K₂Mn₃F₁₂ in R3m | r2SCAN+U | formation energy -2.73 eV/atom
BaMg₂FeH₈ in P3̄m1 | r2SCAN | shear modulus 43 GPa | Young's modulus 102 GPa
Na2Nb3Tc3Te6 in P-6, share: 10 | PBE0 with 10% exact exchange | PBE0 band gap with 10% exact exchange 0.82 eV
BaZnAsH in P4/nmm | HSE06 | calculated smallest direct band-gap energy Eg,dir 0.94 eV
orthorhombic perovskite lanthanum manganite | r2SCAN | highest magnetic moment on any atom 3.39 μ_B [experiment: ordered moment = 3.7 μB (for Mn)]
YbMgAg in Pnma | r2SCAN | ρ_calc 7.09 g/cm^3 | ΔE vs. competing phases -44 meV atom⁻¹ | E_coh 2.49 eV/atom | DOS(EF) 0.79 per eV per atom
UPdSb in P6₃mc | r2SCAN | cell volume per atom 23.5 Å3/atom
LiEuGaF₆ in P312 | r2SCAN+rVV10 (remark: the magnetic order is undecided) | highest magnetic moment on any atom 6.77 μ_B | magnetic polarization J 0.69 T | magnetic energy difference ΔE = E_other − EFM (lowest-energy other order) 0.0 meV per magnetic atom
Ta₅As₃Te₄ in R3m | r2SCAN+rVV10 | ΔE vs. competing phases 35 meV atom⁻¹
CsInCl₃ in Fm3̄m | r2SCAN+rVV10 | calculated smallest direct band-gap energy Eg,dir 2.18 eV [experiment: CsInCl3 (charge-ordered distorted double perovskite, I4/m): optical gap = 2.9 eV (300 K, optical absorbance in diamond anvil cell)]
Na₂AgGdBr₆ in C2 | r2SCAN+rVV10 | formation energy -1.63 eV/atom
In₂Al₅P₇ in P3 | DD-RSH-CAM with spin-orbit coupling | calculated bandgap energy 2.75 eV
α-Fe2O3 in R-3c | r2SCAN+U | stabilization energy of the best altermagnetic state over the best non-altermagnetic state 82.8 meV per magnetic atom | average altermagnetic (AM) splitting of opposite-spin bands 0.070 eV | maximum altermagnetic spin splitting 0.42 eV
Cs₂RuH₅ in C2/m | r2SCAN | magnetization M 0.00 μB/atom
copper(I) bromide in I4/m | r2SCAN+D4 | ρ_calc 5.88 g/cm^3 | ΔE vs. competing phases 138 meV atom⁻¹ [experiment: CuBr (F-43m): density = 5.05 g/cm³]
manganese(IV) oxyhydroxide in Cm | r2SCAN+U | highest magnetic moment on any atom 2.56 μ_B | magnetic polarization J 0.00 T | magnetic energy difference ΔE = E_other − EFM (lowest-energy other order) -2 meV per magnetic atom
scheelite hafnium germanate | HSE06 | calculated smallest direct band-gap energy Eg,dir 6.36 eV
ScTaB₄ in P6/mmm | r2SCAN | magnetization M 0.00 μB/atom
YCrS3 in Pnma | r2SCAN (remark: the magnetic order is undecided) | highest magnetic moment on any atom 2.73 μ_B | magnetic polarization J 0.37 T | magnetic energy difference ΔE = E_other − EFM (lowest-energy other order) 0.1 meV per magnetic atom
Na3Co3Ge2O10 in Cm, no spin | r2SCAN | shear modulus 58 GPa | Young's modulus 150 GPa
LaPtAs in P6₃/mmc | r2SCAN | formation energy -1.47 eV/atom
TmIn in Pm-3m | PBE | ρ_calc 9.14 g/cm^3 | ΔE vs. competing phases 8 meV atom⁻¹ | DOS(EF) 0.59 per eV per atom
LiPdRhF₆ in P3̄1c | r2SCAN | highest magnetic moment on any atom 1.39 μ_B | magnetic polarization J 0.00 T | magnetic energy difference ΔE = E_other − EFM (lowest-energy other order) -21 meV per magnetic atom
Mg2NiH4 in C2/c | r2SCAN+rVV10 | shear modulus 41 GPa | Young's modulus 101 GPa
K₂PdI₆ in Fm3̄m | HSE06 | calculated bandgap energy 0.29 eV
KYTe2 in P63/mmc | HSE06 | calculated smallest direct band-gap energy Eg,dir 2.83 eV
BiMnRuO₆ in P312, transition: Néel | r2SCAN linear response | spin-wave velocity (linear response) 15.2 km/s
Li₃Si in C2/m | PBE | magnetization M 0.00 μB/atom
LiYTl in P6₃/mmc | r2SCAN | cell volume per atom 23.7 Å3/atom
LiSi₂BO₆ in I4̄2d | PBE | formation energy -2.56 eV/atom
Be₆Fe₂O₉ in Cm | r2SCAN+U | cell volume per atom 8.1 Å3/atom
ordered Cs₀.₇₅Rb₀.₂₅Pb in Pmn2₁ | r2SCAN | cell volume per atom 50.2 Å3/atom